DFT results

Ba1 O6 Pb1 Sn2 [Amm2] by PBEsol+U -> theoretical smallest valence-to-conduction band gap at the same k-point 1.076 eV
Br2 C1 Se4 [Pna2_1] by DFT-LDA -> theoretical smallest valence-to-conduction band gap at the same k-point 1.494 eV
Ag2 Au1 Br2 I3 [P-1], on the lattice of K2AuI3Br2 by HSE -> theoretical smallest valence-to-conduction band gap at the same k-point 1.009 eV
Ca4 Mg1 Te5 [R-3m], at 6 GPa by GW (G₀W₀@PBE) -> theoretical smallest valence-to-conduction band gap at the same k-point 3.292 eV
α-As2Te3 [C2/m], +3% uniaxial strain along [001], other dimensions held by HSE06+D3(BJ) -> theoretical smallest valence-to-conduction band gap at the same k-point 0.874 eV [experimental value: unstrained As2Te3 (monoclinic, C2/m): band gap = 1.0 eV (0 K)]
Cd1 S1 Se1 Zn1 [P6_3mc], +2% biaxial strain in the (10-10) plane, other dimensions held by PBEsol+U -> theoretical smallest valence-to-conduction band gap at the same k-point 0.956 eV [experimental value: Cd0.5Zn0.5S0.5Se0.5 (wurtzite, P63mc): band gap = 2.45 eV (film, 300 K, optical transmission)]
Ba6SiGeO2 [I-42m], -1.5% uniaxial strain along [110] by HSE12s -> theoretical smallest valence-to-conduction band gap at the same k-point 0.194 eV
Mg2 S3 Te2 Zn3 [R3m] by r2SCAN+rVV10 -> theoretical smallest valence-to-conduction band gap at the same k-point 1.114 eV
Be1 Na2 P2 Sn1 [P3m1], on the lattice of Na2BeGeP2 by DFT-LDA -> theoretical smallest valence-to-conduction band gap at the same k-point 1.493 eV
Al4 Ca1 Mg4 N8 Sr1 [P1] by DD-RSH-CAM -> theoretical smallest valence-to-conduction band gap at the same k-point 4.035 eV
C38H22 [P21/c], at 2 GPa by r2SCAN+D3(BJ) (remark: doubtful: the cell isn't fully relaxed) -> theoretical smallest valence-to-conduction band gap at the same k-point 1.427 eV
Cs1 Na1 O4 Os1 [I-4], +2% uniaxial strain along [001] by B1WC -> theoretical smallest valence-to-conduction band gap at the same k-point 2.414 eV